First-principles data

Q: What does PBEsol give for N2PbTi (P4/nmm) (-1.2% isotropic strain within the (100) plane)?
A: The volume is 13.9 Å³/atom.

Q: What does GFN1-xTB (tight binding) give for Si5Sn (Imm2) (under 1 GPa)?
A: The volume is 23.0 Å³/atom.

Q: What does WC give for cubic boron arsenide?
A: The volume is 13.9 Å³/atom.
As measured, it has a volume of 13.63 Å³/atom (diffraction).

Q: What does PET-OMat-S+D3(BJ) (machine-learned potential) give for ordered Hf0.5Zr0.5S2 (P-1) (33% unlike-species pairs, C2/m ordering)?
A: The volume is 21.7 Å³/atom.